Task: estimate the PET-OMat-S (machine-learned potential) result for In2TaTi3 in P4/mmm.
Answer: volume 18.8 Å³/atom

Task: estimate the HSE06 result for In3GaAl2P6 in Cm.
Answer: volume 22.9 Å³/atom

Q: What does r2SCAN give for GaIn3Zn8La4 in Fmm2?
A: The volume is 21.9 Å³/atom.

Q: What does SevenNet-0 (machine-learned potential) give for TiHfSi2 in C2?
A: The volume is 16.1 Å³/atom.

Task: estimate the SevenNet-0 (machine-learned potential) result for AlPt2Ba2 in R-3m.
Answer: volume 35.5 Å³/atom

As measured, SrCaSi (Pnma) has a volume of 30.63 Å³/atom (diffraction).
Task: estimate the r2SCAN result for SrCaSi in P-62m.
Answer: volume 30.4 Å³/atom

Task: estimate the r2SCAN result for Y2Pt10AlGa3 in Amm2.
Answer: volume 15.9 Å³/atom

Task: estimate the r2SCAN result for Ca3S5O in Imm2.
Answer: volume 22.5 Å³/atom

Task: estimate the r2SCAN result for Sn3PbSe2Te2 in Fmm2.
Answer: volume 31.4 Å³/atom

Q: What does PBEsol give for YCaSe2F in P4/nmm?
A: The volume is 22.1 Å³/atom.

Task: estimate the r2SCAN result for NiPdFe2 in I4/mmm.
Answer: volume 12.5 Å³/atom

Task: estimate the r2SCAN result for Hg4CdS2Se3 in Imm2.
Answer: volume 28.0 Å³/atom

Task: estimate the WC result for Cu3Ni in R-3m.
Answer: volume 11.0 Å³/atom

Task: estimate the HSE06 result for Al4InP2Sb3 in Cm.
Answer: volume 26.3 Å³/atom

Task: estimate the r²SCAN+rVV10 result for Sr2Zn2GeSn in P-6m2.
Answer: volume 26.0 Å³/atom

Q: What does optB86b-vdW give for RuNb2 in Fmmm?
A: The volume is 16.6 Å³/atom.